Simulation summary

- Li$_{2}$ZrTeO$_{6}$ (space group R3): r2SCAN+rVV10 maximum M$_{2}$ (longitudinal acoustic mode) 1.54 10⁻¹⁵ s³/kg, highest value of the Brillouin figure n⁷p²/(ρv) 18.9 10⁻⁹ m² s/kg, pressure coefficient of the mean refractive index -0.63 10⁻³ per GPa, maximum stress-optic constant C 5.82 per TPa
- CdIn$_{2}$Se$_{2}$S$_{2}$ (space group P$\bar{4}$2m): r2SCAN+rVV10 magnetization M 0.00 Bohr magnetons per atom
- HfZrFe$_{4}$ (space group F$\bar{4}$3m): r2SCAN, at 300 K with vibrations vibrationally corrected r²SCAN volume at 300 K 14.82 Å³ per atom
- pyrochlore Y$_{2}$Ti$_{2}$O$_{7}$ (space group Fd$\bar{3}$m): MPB, on r2SCAN with the gap of HSE06 shortest wavelength with anomalous dispersion in a waveguide 635 nm
- GeAs$_{3}$S$_{6}$(01$\bar{1}$2) surface (space group R3): r2SCAN+rVV10 surface energy σ 0.22 J m-2
- pauflerite (VO(SO$_{4}$)): r2SCAN+U volume per atom 11.8 Å³ per atom; vs experimental value: volume = 11.72 Å³/atom (diffraction)
- Th$_{2}$SbN$_{2}$ (space group I4/mmm): DFT (r2SCAN) volume per atom 22.8 Å³ per atom; vs experimental value: volume = 22.25 Å³/atom (diffraction)
- InAl$_{2}$As$_{3}$ (space group Cc): QSGW calculated E$_{g}$ 2.49 eV